crystal	space group	system	method	remark	result	measured
monoclinic ordered Cd0.25Mg0.75F2	C2/m, No. 12	point defect O(F) (site 3 of 3), doped with 12.5% oxygen	HSE06@PBE	doubtful	calculated widest gap near the Fermi level 3.638 eV	-
Janus PtSSe	-	-	GGA-PBE	doubtful: it includes the strain energy of another functional's geometry	energy of formation -0.35 eV per atom	-
monoclinic ordered Ge0.8Si0.2	C2/m, No. 12	(100) surface plane, slab thickness 11.4 Å, H-passivated	SevenNet-0 (machine-learned potential)	-	surface energy relative to the bulk and H2 molecules 0.251 J/m²	-
trigonal BaCd2Sb2	P-3m1, No. 164	(11-20) surface plane, slab thickness = 9.7 Å	GGA-PBE	-	electron affinity 3.14 eV	-
monoclinic ordered Sc0.5In0.5N	C2/m, No. 12	(100) surface plane, slab thickness = 20.6 Å	GGA-PBE	-	ionization potential 4.16 eV	-
BaScGeSi	-	(010) film, about 8 Å thick (on the ordered crystal's own axes), with Sn for the outermost Ge	GGA-PBE	-	work function 3.11 eV	-
orthorhombic PdAuSn8	C222, No. 21	(010) surface plane, slab thickness = 5.8 Å	GGA-PBE	doubtful	density of states within about 0.2 eV of the Fermi level 0.205 states/eV per atom	-
trigonal ordered Ga0.5Al0.5As0.5Sb0.5	P3m1, No. 156	point defect O(As) (next to 4 Al), doped with 12.5% oxygen	GGA-PBE	doubtful	net spin moment of the cell 0.335 μB; largest spin moment on one atom 0.017 μB	-
cubic MoO3	Pm-3m, No. 221	-	r²SCAN	-	volume 13.6 Å³ per atom	MoO3 (Pnma): volume = 12.69 Å³/atom (diffraction)
orthorhombic CrSBr	Pmmn, No. 59	ultrathin sheet, layer number N = 1	HSE	-	calculated band gap 1.94 eV	CrSBr (Pmmn): optical gap = 1.32 eV (film, 7 layers, 4 K, micro-photoluminescence)
rhombohedral ordered Ge1.5Si1.5N4	R-3m, No. 166	point defect Va(Si)^0 (6-fold site), 28 atoms/cell	GGA-PBE	-	net spin moment of the cell 3.947 μB; largest spin moment on one atom 0.366 μB	-
w-BN	-	(10-10) surface plane, slab thickness = 15.5 Å	GGA-PBE	-	ionization potential 6.44 eV	-
orthorhombic LaCoAl4	Pmma, No. 51	point defect Al(Co)^0, 24-atom supercell, elemental reference states	GGA-PBE	doubtful: it includes the strain energy of another functional's geometry	defect formation energy 2.76 eV	-
cubic ZrPtSi	F-43m, No. 216	-	GGA-PBEsol	-	volume 18.7 Å³ per atom	ZrPtSi (Pnma): volume = 16.17 Å³/atom (295 K, diffraction)
triclinic YScAlN3	P1, No. 1	point defect Ti(Sc) (site 2 of 2), 1 out of 4	r²SCAN	-	lattice constant a 3.155 Å; lattice constant b 5.511 Å; lattice constant c 8.366 Å; mean distance from the doped site to its 6 nearest neighbours 2.195 Å; change in volume per atom -1.608 %	-
In4GaP5	Cm	neutral Ga-on-P antisite (site 2 of 5), 30-atom cell	DFT-LDA	doubtful	net spin moment of the cell 0.193 μB; largest spin moment on one atom 0.052 μB	-
Bi2AlGaO6	R3	-	GGA-PBE	-	longitudinal speed of sound in a polycrystal 4.553 km/s; transverse speed of sound in a polycrystal 2.391 km/s; elastic Debye temperature 347.5 K	-
cubic ordered Nb3Al0.5In0.5	Pm-3, No. 200	point defect Ta(Nb), doped with 16.7% tantalum	GGA-PBE	-	lattice constant a 5.260 Å; mean distance from the doped site to its 14 nearest neighbours 3.049 Å; change in volume per atom 0.127 %	-
monoclinic KYAl8	C2/m, No. 12	(010) surface plane, slab thickness = 6.4 Å	PET-OMat-S (machine-learned potential)	-	surface energy 0.74 J/m²	-
monoclinic ordered ThSe0.5S2.5	Pm, No. 6	-	rVV10	-	volume 26.9 Å³ per atom	-
moissanite-6H (SiC)	-	point defect O(i)^0, 48 atoms/cell	HSE06@PBE	-	calculated widest gap near the Fermi level 2.485 eV; calculated gap between filled and empty levels 2.485 eV	undoped SiC (6H, P63mc): band gap = 3.0 eV (UV-Vis-NIR transmission)
hexagonal GeSb2Te4	R-3m, No. 166	ultrathin sheet, layer number N = 1	PBE+D2	-	electron affinity 4.09 eV	-
monoclinic HfVSe4	P2/m, No. 10	ultrathin sheet, 2-layer	PBE+D3(BJ)	-	work function 5.37 eV	-
spinel MgGa2O4	Fd-3m	-	GGA-PBEsol	-	calculated band gap 2.98 eV	-
hexagonal WSSe	P-6m2, No. 187	point defect Va(Se)^0, 24 atoms/cell	B3LYP	-	calculated widest gap near the Fermi level 1.726 eV; calculated gap between filled and empty levels 1.726 eV	WSSe (P3m1): optical gap = 1.89 eV (film, 1 layer, 4 K, reflectance contrast and photoluminescence)
CoFe	Cmmm	(100) surface, 8.3 Å film	DFT-LDA	-	net moment 2.14 μB per atom	-
SiGe	R-3m	(0001) surface, 19.2 Å film, hydrogen-capped	HSE06@PBE	-	calculated smallest direct gap 1.681 eV	-
tetragonal LaVO4	I4_1/amd, No. 141	(110) surface plane, slab thickness = 10.5 Å	HSE	-	ionization potential 8.15 eV	-
MgZnSe2	P63mc	(10-10) surface, 3.6 Å film	PBE+D3(BJ)	-	ionization potential 5.99 eV	-
rhombohedral ordered In0.5Ga0.5P	R3m, No. 160	point defect Pb(In) (site 1 of 2), 1 out of 8	GGA-PBEsol	-	substitution energy 1.59 eV	-
orthorhombic ordered Sn0.5Ge0.5Se0.5Te0.5	Pmn2_1, No. 31	-	WC	doubtful: it includes the strain energy of another functional's geometry	energy of formation -0.21 eV per atom	-
β-Hg	-	(001) surface plane, slab thickness = 13.3 Å	GGA-PBEsol	-	calculated band gap 0.00 eV	bulk Hg (β, I4/mmm): band gap = 0 eV (a metal, no gap)